Compound, Symmetry, measured, Theory, Result
zinc fluoride, Pbcn, "ZnF2 (P42/mnm): refractive index = 1.502 (powder, at 589 nm, in the basal plane, grain immersion in white light), refractive index = 1.525 (at 589 nm, along c)", r2SCAN shifted to the HSE06 gap, refractive index n along [100] at λ = 589 nm 1.51; refractive index at 589 nm for light polarized along b 1.52; c-axis refractive index at 589 nm 1.52
Sn6Bi2Se9, Cmcm, -, r2SCAN+rVV10 shifted to the HSE06 gap, refractive index n along [100] at λ = 589 nm 4.55; refractive index at 589 nm for light polarized along b 4.08; c-axis refractive index at 589 nm 4.89
NaK3F6, C2/c, -, r2SCAN shifted to the HSE06 gap, n(589 nm) at 38° from the a axis 1.33; RI at 589 nm (43° from the c axis) 1.56; refractive index at 589 nm for light polarized along b 1.75
Au2Sr5O8, I4/mmm, -, r2SCAN shifted to the HSE06 gap, refractive index at 589 nm (E ⊥ c) 2.21; c-axis refractive index at 589 nm 1.96
Ba2CuAs2O8, C2/m, -, r2SCAN shifted to the HSE06 gap, "c-axis refractive index at 589 nm 1.66; RI (589 nm, ⊥ bc plane) 1.71; refractive index at 589 nm for light polarized along b 1.73"
NaAl(CN2)2, Pbcn, -, r2SCAN shifted to the HSE06 gap, refractive index n along [100] at λ = 589 nm 2.33; refractive index at 589 nm for light polarized along b 1.70; c-axis refractive index at 589 nm 1.66
C8H14N4O4S2Zn, C2/c, -, r2SCAN+rVV10 shifted to the HSE06 gap, n(589 nm) at 20° from the a axis 1.70; RI at 589 nm (44° from the c axis) 1.74; refractive index at 589 nm for light polarized along b 1.77
Sn2MnLi4Se7, Cc, -, r2SCAN+rVV10 shifted to the HSE06 gap, refractive index at 589 nm for light polarized along b 2.50; RI at 589 nm (10° from the c axis) 2.52; index of refraction at 589 nm approximately perpendicular to the bc-plane 2.54
Al2Rb3P3, P21/m, -, r2SCAN+rVV10 shifted to the HSE06 gap, index of refraction at 589 nm approximately perpendicular to the bc-plane 2.55; RI at 589 nm (7° from the c axis) 2.69; refractive index at 589 nm for light polarized along b 2.75
Hf2CrK2Se6, C2/m, -, r2SCAN+rVV10 shifted to the HSE06 gap, refractive index n along [100] at λ = 589 nm 0.77; refractive index n for 589 nm light polarised normal to (001) 2.41; refractive index at 589 nm for light polarized along b 2.66
Ac5NaS8, I-4, -, r2SCAN+rVV10 shifted to the HSE06 gap, refractive index at 589 nm (E ⊥ c) 2.56; c-axis refractive index at 589 nm 2.57
zinc phosphorus trisulfide, C2/m, -, r2SCAN+rVV10 shifted to the HSE06 gap, refractive index n for 589 nm light polarised normal to (001) 2.34; refractive index n along [100] at λ = 589 nm 2.74; refractive index at 589 nm for light polarized along b 2.74
Ba3As2S8, R-3m, -, r2SCAN+rVV10 shifted to the HSE06 gap, refractive index at 589 nm (E ⊥ c) 2.63; c-axis refractive index at 589 nm 2.40
C10H6Cl6CuN2, C2/c, -, r2SCAN+rVV10 shifted to the HSE06 gap, n(589 nm) at 12° from the a axis 1.72; refractive index at 589 nm for light polarized along b 1.83; RI at 589 nm (15° from the c axis) 1.89
Be2SrK2Cl8, R-3m, -, r2SCAN shifted to the HSE06 gap, refractive index at 589 nm (E ⊥ c) 1.68; c-axis refractive index at 589 nm 1.69
YPm3Tl4S8, R-3m, -, r2SCAN+rVV10 shifted to the HSE06 gap, refractive index at 589 nm (E ⊥ c) 2.74; c-axis refractive index at 589 nm 2.81
Rb2FrSiF7, P4/mbm, -, r2SCAN shifted to the HSE06 gap, refractive index at 589 nm (E ⊥ c) 1.47; c-axis refractive index at 589 nm 1.48
PdNiF6, R-3, -, r2SCAN+U shifted to the HSE06 gap, refractive index at 589 nm (E ⊥ c) 2.01; c-axis refractive index at 589 nm 2.06
Rb2PtS2, Immm, -, r2SCAN+rVV10 shifted to the HSE06 gap, refractive index n along [100] at λ = 589 nm 2.72; refractive index at 589 nm for light polarized along b 2.33; c-axis refractive index at 589 nm 2.04
C5H8ClNO3, P212121, -, r2SCAN+rVV10 shifted to the HSE06 gap, refractive index n along [100] at λ = 589 nm 1.64; refractive index at 589 nm for light polarized along b 1.59; c-axis refractive index at 589 nm 1.60
NaRbGe2As2, P3m1, -, r2SCAN+rVV10 shifted to the HSE06 gap, refractive index at 589 nm (E ⊥ c) 4.24; c-axis refractive index at 589 nm 3.10
Ba3Ga2Bi4, C2/c, -, r2SCAN+rVV10 shifted to the HSE06 gap, RI at 589 nm (35° from the c axis) 3.59; n(589 nm) at 34° from the a axis 3.96; refractive index at 589 nm for light polarized along b 4.46
C9H10AgNO3, P21, -, r2SCAN+rVV10 shifted to the HSE06 gap, RI at 589 nm (10° from the c axis) 1.68; refractive index at 589 nm for light polarized along b 1.83; index of refraction at 589 nm approximately perpendicular to the bc-plane 1.89
TaCa2Tl3S6, C2/m, -, r2SCAN+rVV10 shifted to the HSE06 gap, "refractive index at 589 nm for light polarized along b 3.19; n(589 nm) at 7° from the a axis 3.35; n (λ = 589 nm, E nearly ⊥ ab) 4.39"